Computed values

Task: estimate the AM05 result for HfSnO4 [P2/c].
Answer: calculated lowest direct bandgap 3.495 eV

Task: estimate the HSE result for ordered MgSe0.5Te0.5 [I-42d] (biaxial ε_∥ = +1.2%, (001) plane).
Answer: calculated lowest direct bandgap 3.131 eV

Task: estimate the mBEEF result for Rb5AuO2Te [P4/mmm] (on the lattice of Rb5AgO2Te).
Answer: calculated lowest direct bandgap 1.431 eV

Task: estimate the r2SCANh result for CsKSn2O3 [C2].
Answer: calculated lowest direct bandgap 2.227 eV

Q: What does BEEF-vdW give for Cs2BaCaZnSe4 [Cm] (biaxial ε_∥ = +2%, (010) plane)?
A: The calculated lowest direct bandgap is 1.511 eV.

Q: What does TASK give for Ba3Zr2PbO9 [P-3m1] (biaxial ε_∥ = -0.75%, (0001) plane)?
A: The calculated lowest direct bandgap is 4.082 eV.

Q: What does HSE06+D3 give for Ca2Al2Se5 [P-3m1] (+1.5% biaxial strain in the (0001) plane, other dimensions held)?
A: The calculated lowest direct bandgap is 1.586 eV, the E(ε) − E(0) is 3.730 meV atom⁻¹ and the average in-plane stress (σ_xx + σ_yy)/2 (tensile > 0) is 1.522 GPa.

As measured, unstrained Mg2SiO4 (forsterite, Pnma) has a band gap of 8.7 eV (300 K, normal-incidence specular reflectance).
Q: What does GGA-PBEsol give for Mg2SiO4 [Cmc21] (-1.2% biaxial strain in the (001) plane)?
A: The calculated lowest direct bandgap is 4.843 eV.

Q: What does HSE give for RbIrTe2 [P6_3/mmc] (keeping the CsIrTe2 lattice)?
A: The calculated lowest direct bandgap is 1.545 eV.

Task: estimate the vdW-DF-cx result for IBr [P2_1/c].
Answer: calculated lowest direct bandgap 1.210 eV

Measurements on CdZn3O4 (alloy, P63mc) find a band gap of 2.46 eV (film, near-band-edge luminescence).
Q: What does r2SCANh give for CdZn3O4 [P-4m2]?
A: The calculated lowest direct bandgap is 1.495 eV.

Q: What does HISS give for Au2HgGeTeSSe2 [P1] (remark: doubtful: it relaxed to a cell whose proportions differ from the given one's by over 8%)?
A: The calculated lowest direct bandgap is 1.942 eV and the harmonic mean of the directional hole effective masses is 0.679 m_e.

Task: estimate the optB88-vdW result for Ba4PbO5 [I4] (biaxial ε_∥ = +1%, (001) plane).
Answer: calculated lowest direct bandgap 2.701 eV

Task: estimate the DD-RSH-CAM result for InAl5N6 [P31m] (keeping the GaAl5N6 lattice).
Answer: calculated lowest direct bandgap 5.461 eV

Q: What does TPSS give for B4P2BiSb [P-4m2] (remark: doubtful: the gap is so narrow that the bands may be crossed or inverted)?
A: The calculated lowest direct bandgap is 0.293 eV.

Q: What does PBE0 give for ordered Ga0.75Al0.25P [R3m]?
A: The calculated lowest direct bandgap is 3.307 eV.

Q: What does r2SCAN0 give for ZrAs2O6F2 [P-3m1] (external pressure of 4 GPa)?
A: The calculated lowest direct bandgap is 6.869 eV.

Task: estimate the r2SCAN-L result for Mg2SnSiN4 [I-42m] (external pressure of 15 GPa).
Answer: calculated lowest direct bandgap 2.605 eV

Q: What does HSE12+SOC give for Li2YO6I [R-3] (external pressure of 12 GPa)?
A: The calculated lowest direct bandgap is 6.192 eV.

Task: estimate the GGA-PBEsol result for GaAsO4 [I-4] (on the lattice of GaVO4).
Answer: calculated lowest direct bandgap 2.978 eV

Task: estimate the r2SCAN+D3(BJ)-ATM result for β-Al2TiO5 [Cmcm] (biaxial ε_∥ = -0.75%, (100) plane).
Answer: calculated lowest direct bandgap 3.691 eV

Q: What does PBE0 give for SnZnSe2 [P6_3mc]?
A: The calculated lowest direct bandgap is 2.153 eV.

Task: estimate the rev-vdW-DF2 result for LaRhTe [F-43m].
Answer: calculated lowest direct bandgap 0.645 eV

Task: estimate the r2SCAN50+SOC result for CsCdTlCl6 [P312] (biaxial ε_∥ = -0.75%, (0001) plane).
Answer: calculated lowest direct bandgap 6.543 eV

Task: estimate the LC-ωPBE+SOC result for Hg2Zn5STe6 [R3m].
Answer: calculated lowest direct bandgap 4.372 eV

Task: estimate the HSE result for LiZrRhPb [F-43m] (keeping the LiZrRhSn lattice).
Answer: calculated lowest direct bandgap 2.432 eV

Task: estimate the HSE result for MgInAlO4 [Imma].
Answer: calculated lowest direct bandgap 4.393 eV

Q: What does HSE give for Al5As2Sb3 [I-4m2] (-2% biaxial strain in the (001) plane)?
A: The calculated lowest direct bandgap is 1.419 eV.

Experiment gives CdS (P63mc) a band gap of 2.4 eV (295 K).
Task: estimate the Hartree-Fock result for CdS [P4_2/mnm].
Answer: calculated lowest direct bandgap 8.551 eV

Task: estimate the TPSSh result for Au2N2C2SO [Pm].
Answer: calculated lowest direct bandgap 3.028 eV

Q: What does HSE give for Pb3ZnSnTe5 [R3m] (on the lattice of Pb3CdSnTe5)?
A: The calculated lowest direct bandgap is 0.740 eV.

Q: What does HSE give for AlBN2 [Cm] (+1% equibiaxial strain in (010), other strain components zero)?
A: The calculated lowest direct bandgap is 3.982 eV.